Calculated properties

Within GGA-PBEsol, NaNCO (R3m, #160) is found to have a hole effective mass m_h* harmonically averaged over directions of 2.434 m0, a stiffness matrix element C11 of 35.78 GPa, a stiffness matrix element C12 of 13.21 GPa, a stiffness matrix element C13 of 20.56 GPa and a stiffness matrix element C33 of 93.20 GPa.

cubic boron monoarsenide (F-43m, #216) was studied in GGA-PBE, where its bulk elastic modulus equals 132 GPa. Experiment gives BAs (F-43m) a bulk modulus of 148 GPa (zinc blende).

Within PBE+D4, HgMgS2 (P3m1, #156) is found to have a volume of 24 Å³/atom.

Within GGA-PBEsol, KNa2CuO2 (I4mm) (remark: without LO-TO splitting) is found to have a highest Γ-point phonon frequency of 625 1/cm.

LaAgSb2 (P4/nmm) was studied in PET-OMAD-S (machine-learned potential), where its G_VRH equals 28.71 GPa, its Young's modulus (Voigt–Reuss–Hill average) equals 75.28 GPa, its stiffness matrix element C11 equals 108.9 GPa, its stiffness matrix element C12 equals 58.09 GPa, its stiffness matrix element C13 equals 44.72 GPa and its stiffness matrix element C33 equals 90.89 GPa.

Within MACE-MPA-0 (machine-learned potential), rutile iridium(IV) oxide (ε_biax = -2.25% in the (100) plane, all other strains zero) is found to have a strain energy of 21.22 meV per atom and an average in-plane stress (tensile positive) of -14.10 GPa.

CsCl-type TaMo was studied in GGA-PBEsol, where its ρ equals 14.09 g/cm³, its average nearest-neighbour interatomic distance equals 2.768 Å, its lattice parameter along the a axis equals 3.196 Å and its avg. NN distance at the Ta site (8 neighbors) equals 2.768 Å.

Within GGA-PBEsol, antifluorite Li2Te (Fm-3m) is found to have a volume of 22 Å³/atom. As measured, it has a volume of 22.93 Å³/atom (diffraction).